{"compound": "corundum-type In2O3", "space_group": "R-3c, no. 167", "system": "ε_[0001] = -1.5%, uniaxial", "method": "PBE0@PBE", "theoretical lowest direct bandgap [eV]": 3.450, "experiment": "unstrained In2O3 (Ia-3): optical gap 3.7 eV (roughly, the onset of strong absorption, above a weak onset, at an unstated temperature)"}
{"compound": "MgZnO2", "space_group": "R-3m", "method": "rev-vdW-DF2", "theoretical lowest direct bandgap [eV]": 2.287, "experiment": "MgZnO2 (alloy, P63mc): band gap 4.5 eV (film)"}
{"compound": "CCaO3", "space_group": "Pnma, no. 62", "system": "(001) in-plane biaxial strain of +0.8%", "method": "DFT-LDA", "theoretical lowest direct bandgap [eV]": 4.707}
{"compound": "TiO2", "space_group": "P3221", "system": "+1.6% uniaxial strain along [1-100], other dimensions held", "method": "hybrid DFT (HSE06)", "theoretical lowest direct bandgap [eV]": 5.032, "experiment": "unstrained TiO2 (anatase, I41/amd): smallest direct gap 3.5 eV"}
{"compound": "Ba2O6SnTi", "space_group": "P4/mmm, no. 123", "system": "(001)-plane biaxial strain: +1%, cell clamped out of plane", "method": "hybrid DFT (HSE06)", "theoretical lowest direct bandgap [eV]": 3.381}
{"compound": "double perovskite Ba2NbO6Y", "system": "(001) in-plane biaxial strain of +1.5%", "method": "GW (G0W0@PBE)", "theoretical lowest direct bandgap [eV]": 4.384, "experiment": "unstrained Ba2NbO6Y (Fm-3m): band gap 3.8 eV (powder, diffuse reflectance)"}
{"compound": "SeTe5Zn6", "space_group": "P3m1, no. 156", "system": "ε_[1-100] = -2%, uniaxial", "method": "HSE06@PBE", "theoretical lowest direct bandgap [eV]": 1.470}
{"compound": "Pb2HfTiO6", "space_group": "Pmm2", "system": "+1.5% uniaxial strain along [010], other dimensions held", "method": "r²SCANh", "theoretical lowest direct bandgap [eV]": 3.517}
{"compound": "BiSbSeTe2", "space_group": "R3m", "system": "+0.75% biaxial strain in the (0001) plane", "method": "hybrid DFT (HSE06)", "remark": "doubtful: the step to a band edge, which was taken from another method's bands, may not hold here", "theoretical lowest direct bandgap [eV]": 0.163}
{"compound": "antifluorite Cl6K2Pt", "method": "WC", "theoretical lowest direct bandgap [eV]": 1.714}
{"compound": "cubic I3PbRb", "space_group": "Pm-3m, no. 221", "method": "hybrid DFT (HSE06)", "theoretical lowest direct bandgap [eV]": 1.862}
{"compound": "B6Ba2CdO12", "space_group": "R-3, no. 148", "system": "+3% [1-100]/[0001] shear strain", "method": "HSE06@PBE", "theoretical lowest direct bandgap [eV]": 6.377}
{"compound": "α-Li2O", "method": "DFT (PBEsol)", "theoretical lowest direct bandgap [eV]": 5.380}
{"compound": "spinel Ga2O4Zn", "system": "ε_[111] = +2.4%, uniaxial", "method": "DFT (r2SCAN)", "theoretical lowest direct bandgap [eV]": 3.113}
{"compound": "ordered W0.75Mo0.25O3", "space_group": "I4mm, no. 107", "system": "ε_[001] = -0.8%, uniaxial", "method": "HSE06@PBE", "theoretical lowest direct bandgap [eV]": 1.996}
{"compound": "Ba2ZrSnO6", "space_group": "P4/mmm", "system": "+3% uniaxial strain along [001], other dimensions held", "method": "HSE06@PBE", "theoretical lowest direct bandgap [eV]": 3.893, "experiment": "unstrained BaZr0.5Sn0.5O3 (alloy, Pm-3m): band gap 4.2 eV (UV-vis diffuse reflectance at room temperature)"}
{"compound": "HfSSe", "space_group": "P3m1, no. 156", "system": "(0001) in-plane biaxial strain of +0.5%", "method": "PBE0@PBE", "theoretical lowest direct bandgap [eV]": 3.234}
{"compound": "ordered Ga0.5Al0.5N", "space_group": "P3m1, no. 156", "method": "PBEsol0", "theoretical lowest direct bandgap [eV]": 4.536}
{"compound": "BaSrHfZrO6", "space_group": "F-43m", "method": "DFT (PBEsol)", "theoretical lowest direct bandgap [eV]": 3.290}
{"compound": "rutile HfO2", "method": "PBE0@PBE", "theoretical lowest direct bandgap [eV]": 6.501, "experiment": "HfO2 (phase not stated): smallest direct gap 5.9 eV"}
{"compound": "CClLaN2", "space_group": "P21/m, no. 11", "system": "(001)-plane biaxial strain: +4.5%, cell clamped out of plane", "method": "DFT (PBE)", "theoretical lowest direct bandgap [eV]": 3.308}
{"compound": "GeSi3O8", "space_group": "Immm", "system": "-0.75% biaxial strain in the (001) plane", "method": "HSE06@PBE", "theoretical lowest direct bandgap [eV]": 6.030}
{"compound": "CdGeO2", "space_group": "P4/nmm", "method": "DFT-LDA", "theoretical lowest direct bandgap [eV]": 1.659}
{"compound": "Cd2S2SeSn", "space_group": "P3m1, no. 156", "system": "lattice parameters set to Cd2ZnS2Se values", "method": "DFT (PBE)", "theoretical lowest direct bandgap [eV]": 0.974}
{"compound": "AlBP2", "space_group": "R3m, no. 160", "method": "HSE03", "theoretical lowest direct bandgap [eV]": 2.199}
{"compound": "Cl8NbSb", "space_group": "Cmmm, no. 65", "method": "PBE0@PBE", "theoretical lowest direct bandgap [eV]": 2.661}
{"compound": "β-N4Si3", "method": "hybrid DFT (HSE06)", "theoretical lowest direct bandgap [eV]": 5.949, "experiment": "N4Si3 (cubic spinel, Fd-3m): band gap 4.8 eV (powder, soft X-ray absorption and emission spectroscopy)"}
{"compound": "SrPbTi2O6", "space_group": "Pmm2", "system": "+3.6% uniaxial strain along [010], other dimensions held", "method": "DFT (PBE)", "theoretical lowest direct bandgap [eV]": 2.694}
{"compound": "Te2W", "space_group": "R3m, no. 160", "method": "GW (G0W0@PBE)", "theoretical lowest direct bandgap [eV]": 1.367}
{"compound": "F12Pb2TaY", "space_group": "C222, no. 21", "method": "PBE0@PBE", "theoretical lowest direct bandgap [eV]": 7.020}
{"compound": "W4S5Se3", "space_group": "Pm", "system": "Pm order with 35% unlike pairs", "method": "GFN1-xTB (tight binding)", "theoretical lowest direct bandgap [eV]": 1.449}
{"compound": "Ga3Al5As8", "space_group": "P3m1", "system": "P3m1 order with 38% unlike pairs", "method": "DFT (r2SCAN)", "theoretical lowest direct bandgap [eV]": 1.405}